formula; symmetry; system; functional; remark; result; expt.
Li2CoGeS4; Pc; -; AK13; -; maximum local spin moment 2.474 μ_B; -
ZnInAsTe(11-20) surface; R3m, no. 160; 10.7 Å film; PET-OMat-S (machine-learned potential); -; surface energy 0.35 J m-2; -
Zr3Pt4Si4; C2/m, no. 12; Al_Si (next to 6 Pt and 3 Zr), 1 in 12; SOGGA; doubtful: it includes the strain energy of another functional's geometry; energy of substitution 0.15 eV; -
Ga3Al2P5; Imm2; (100) surface, 7.7 Å film; HSE06; -; calculated band gap 2.06 eV; -
chalcopyrite magnesium silicon arsenide; -; Hf_Mg, 1 in 10; PBEsol; -; "calculated largest energy gap near the Fermi level 0.944 eV; calculated E_gap (HOMO-LUMO) 0.000 eV"; undoped MgSiAs2 (I-42d): band gap 1.83 eV
SrPt2ZnGe; I-4m2, no. 119; -; PBEsol; -; minimum optical phonon frequency ω_min at the Γ point (imaginary modes negative) 71.76 cm-1; -
Ta2Ru5Rh; Amm2, no. 38; -; PBEsol; -; "average DOS within approximately ±0.4 eV of the Fermi level 1.071 states/eV per atom; enthalpy of mixing ΔH_mix from the P63/mmc end members TaRh3 and TaRu3 -1.142 meV atom⁻¹"; -
γ-silicon nitride; Fd-3m, no. 227; Pd_Si (6-fold site), 16.7% Pd; CAM-B3LYP+SOC; -; "calculated largest energy gap near the Fermi level 5.449 eV; calculated E_gap (HOMO-LUMO) 5.449 eV"; undoped Si3N4 (c (cubic), Fd-3m): band gap 4.8 eV
MgCu4P2; P42/mnm; (001) surface, 5.6 Å film; HSE06; -; calculated band gap 0.00 eV; -
Li2CaI4(110) surface; C2/m, no. 12; 4.3 Å film; LDA; -; ionization potential 6.57 eV; -
RhPt3; I4/mmm, no. 139; -; mBEEF; -; average DOS within approximately ±0.4 eV of the Fermi level 1.530 states/eV per atom; -
MoCu4(110) surface; I4/mmm, no. 139; 3.6 Å film; HSE06; doubtful: it includes the strain energy of another functional's geometry; surface energy 1.66 J m-2; -
La2Pd4P3(100) surface; I-4m2, no. 119; 8.3 Å film; HSE06; -; calculated band gap 0.00 eV; -
YSc5InN7; Cm, no. 8; C_N (site 3 of 7), 1 in 28; MACE-MPA-0 (machine-learned potential); -; energy of substitution 3.17 eV; -
BaFe2Al9; P6/mmm, no. 191; Pt_Fe, 1 in 4; PBEsol; -; average DOS within approximately ±0.4 eV of the Fermi level 0.424 states/eV per atom; -
MnAl2Ge; -; (001)-oriented slab, about 8 Å thick (on the ordered crystal's own axes), with Ga for the outermost Al; PBEsol+SOC; -; work function 4.36 eV; -
zinc-blende aluminum phosphide; -; vanadium substituting for Al, 1 in 27; WC; -; "net spin magnetisation per cell 2 μ_B; maximum local spin moment 1.700 μ_B"; -
Ti4CoZn3; P4/mmm; (110) surface, 8.5 Å film; r2SCAN; doubtful; work function 4.23 eV; -
MgLa2SiO6; I4/m; (100) surface, 10.7 Å film; r2SCAN; -; ionization potential 6.22 eV; -
CaLa2O4; Fd-3m, no. 227; neutral V_La, 28-atom cell; PBEsol; doubtful; "net spin magnetisation per cell 3 μ_B; maximum local spin moment 0.540 μ_B"; -
Ta6CrRu; I4/mmm, no. 139; -; HSE12s; -; average DOS within approximately ±0.4 eV of the Fermi level 0.565 states/eV per atom; -
NbMo2Se4Te2; -; neutral V_Te in a sheet, 27-atom cell, from the pure elements; PET-OMAD-S (machine-learned potential); -; formation energy 2.12 eV; -
Ge7SbSSe6Te; P1, no. 1; far pair; TM; doubtful: it includes the strain energy of another functional's geometry; energy of the pair relative to the two isolated defects -0.094 eV; -
SrCo2N2(100) surface; I4/mcm, no. 140; 12.0 Å film; HISS+SOC; doubtful: it includes the strain energy of another functional's geometry; surface energy 1.64 J m-2; -